Simulation summary

## zinc-blende manganese(II) oxide
HISS results
volume per atom: 13.6 A^3/atom
measured: MnO (Fm-3m): volume = 10.99 Å³/atom (diffraction)

## WNi4 [I4/m], +1.2% uniaxial strain along [110]
PBEsol results
density of states within about 0.2 eV of the Fermi energy: 0.915 states/eV per atom
strain-induced change in total energy: 1.182 meV/atom
uniaxial stress (+ tensile, − compressive): 2.915 GPa